HSE06@PBE gives a (11-20)-oriented surface of Li2TaSbO6 [R-3] (film thickness 10.4 Å) an ionization energy of 8.42 eV.

r2SCAN meta-GGA gives a (010)-oriented surface of SrTaNO2 [Pmc2_1] (film thickness 5.7 Å) an ionization energy of 3.79 eV.

HSEsol predicts that a two-dimensional structure of 1T-stannic selenide (2-layer) has an ionization energy of 6.51 eV.

DFT (PBEsol) gives a two-dimensional structure of Bi2SSeTe (remark: doubtful) an ionization energy of 5.73 eV.

DFT (PBEsol) gives the (11-20) surface of Ga5As2Sb3 [R3m] (6.4 Å film) an ionization energy of 4.74 eV.

HSE06 hybrid DFT gives the (001) surface of CdSb [Pbca] (8.5 Å film) an ionization energy of 4.86 eV.

In the lab, CuInSe2 (I-42d) shows an ionisation energy of 5.65 eV (single crystal, (011) face, photoelectron spectroscopy). HSE06 hybrid DFT predicts that a (110)-oriented surface of alpha-copper indium selenide (film thickness 6.1 Å) has an ionization energy of 5.78 eV.

DFT-LDA predicts that a neutral vacancy on the tellurium sublattice (V_Te) (site 2 of 2) in a sheet of MoSeTe (36-site supercell) (remark: doubtful) has an ionization energy of 5.16 eV.

DFT (PBEsol) predicts that a (001)-oriented surface of Al4GeO8 [C2/m] (film thickness 7.6 Å) has an ionization energy of 6.66 eV.

HSE06@PBE predicts that a (110)-oriented surface of zinc-blende magnesium selenide (film thickness 4.2 Å) has an ionization energy of 7.07 eV.

r2SCAN meta-GGA gives a (001)-oriented surface of orthorhombic ferrous disulfide (film thickness 8.5 Å) (remark: doubtful) an ionization energy of 5.13 eV.

Measurements on GaN (P63mc) find an ionisation energy of 7.5 eV (p-type; sum of electron affinity and band gap). LAK gives the (110) surface of zinc-blende GaN [F-43m] (4.8 Å film) an ionization energy of 5.81 eV.

PBE+D3(BJ) predicts that a two-dimensional structure of SnSSe [P3m1] (4-layer) (remark: doubtful) has an ionization energy of 6.30 eV.

PBE0@PBE predicts that the (110) surface of Li3Cl2I [I4/mmm] (5.5 Å film) has an ionization energy of 7.86 eV.

DFT (PBE) gives a (110)-oriented surface of YScN2 [P4/mmm] (film thickness 11.7 Å) an ionization energy of 3.16 eV.

HSE06 hybrid DFT predicts that a two-dimensional structure of PbSb2Te4 [R-3m] (2-layer) has an ionization energy of 5.05 eV.

DFT (PBEsol) predicts that a two-dimensional structure of BiSb3Se6 has an ionization energy of 5.50 eV.

PBE+D3(BJ) predicts that a sheet of BiSb3Se3Te3 [Cm] (2 layers) (remark: doubtful) has an ionization energy of 5.24 eV.

DFT (PBEsol) predicts that a (100)-cut slab of silicon(IV) oxide (SiO2) (ca. 10 Å thick) has an ionization energy of 8.60 eV.

HSE06@PBE gives a (110)-oriented surface of MgCdTe2 [I-42d] (film thickness 6.9 Å) an ionization energy of 5.92 eV.

DFT (PBEsol) predicts that a (11-20)-oriented surface of CuPt-ordered In2PAs (film thickness 4.2 Å) has an ionization energy of 5.25 eV.

HSE06@PBE predicts that a two-dimensional structure of WMoO6 [Pmc2_1] (1L) (remark: doubtful) has an ionization energy of 9.93 eV.

vdW-DF-cx predicts that a (110)-oriented surface of hafnium(IV) silicate (HfSiO4) [F-43m] (film thickness 11.6 Å) has an ionization energy of 5.28 eV.

DFT (PBEsol) predicts that a (11-20)-oriented surface of MgZn2S2Se [P3m1] (film thickness 3.9 Å) has an ionization energy of 6.12 eV.